Hf3TaS4Se4 (Cm), neutral Se_{S} center (site 2 of 4), 24-atom cell, chemical potentials of the pure elements
functional: SCAN+rVV10
remark: doubtful: it includes the strain energy of another functional's geometry
defect formation energy: 0.6 eV

Hf-Ru-Zn compound Hf4RuZn3 (P4/mmm)
functional: HSEsol
calculated E_g: 0.0 eV

Sc-Ru-Ir compound Sc6Ru4Ir (Imm2)
functional: HSE06 hybrid DFT
near-Fermi-level density of states (DOS, window half-width ≈ 0.4 eV): 0.436 states/eV per atom
formation energy referenced to the Immm phases of Sc6Ir5 and Sc6Ru5: 2.321 meV per atom

Y-Ru-Ni compound Y2RuNi (Fm-3m), neutral Va_{Ru} center, periodic cell with 32 atoms
functional: BLYP
near-Fermi-level density of states (DOS, window half-width ≈ 0.4 eV): 0.619 states/eV per atom

Ba-Pt-Pd compound BaPt4Pd8 (C2/m), neutral Va_{Pd} center (10-fold site), 26-atom cell, chemical potentials of the pure elements
functional: r2SCAN+SOC
remark: doubtful: it includes the strain energy of another functional's geometry
defect formation energy: 1.0 eV

tantalum tungsten carbide Ta2W3C5 (P-6m2)
functional: v2-sregTM
near-Fermi-level density of states (DOS, window half-width ≈ 0.4 eV): 0.422 states/eV per atom

BiSb2Te4 (R-3m), neutral Va_{Bi} center, 28-atom cell, chemical potentials of the pure elements
functional: PET-OMAD-S (machine-learned potential)
remark: doubtful: it includes the strain energy of another functional's geometry
defect formation energy: 0.0 eV

Pt-Pd-Au compound PtPd2Au (R-3m), (11-20) face, 11.1 Å thick film
functional: MS-PBEl
remark: doubtful: it includes the strain energy of another functional's geometry
γ_surf: 1.6 J/m^2

Sn2Si3Ge2C (Pm)
functional: HSE06 hybrid DFT
remark: doubtful: it includes the strain energy of another functional's geometry
E_form: 0.3 eV atom⁻¹

Pd-Au-Al compound Pd4Au3Al (I4/mmm), (100) face, 6.1 Å thick film
functional: WC
near-Fermi-level density of states (DOS, window half-width ≈ 0.2 eV): 0.453 states/eV per atom

Ti4InSnC2 (P-6m2)
functional: DFT (PBEsol)
near-Fermi-level density of states (DOS, window half-width ≈ 0.4 eV): 0.418 states/eV per atom

Mg-Ag-In compound MgAg3In3, (0001)-oriented slab, film thickness ~11 Å, plane indexed on the ordered lattice, Sn replacing the outermost In atoms
functional: DFT (PBEsol)
calculated E_g: 0.0 eV

tin bismuth phosphide Sn4Bi2P (R-3m)
functional: MACE-MPA-0 (machine-learned potential)
E_form: 0.1 eV atom⁻¹

K2NaFeO3 (Cmme), Br substituting for O (next to 1 Fe), 1 in 12
functional: r2SCAN+rVV10
substitutional energy: 1.4 eV

hafnium platinum sulfide Hf2PtS6 (C2/m)
functional: GLLB-SC
direction-averaged hole mass m_h (harmonic mean): 0.627 m_0

(100)-oriented orthorhombic perovskite cadmium metastannate surface, 5.6 Å thick film
functional: DFT (PBEsol)
calculated E_g: 1.1 eV
observed: bulk CdSnO3 (Pnma): band gap 3.0 eV (powder)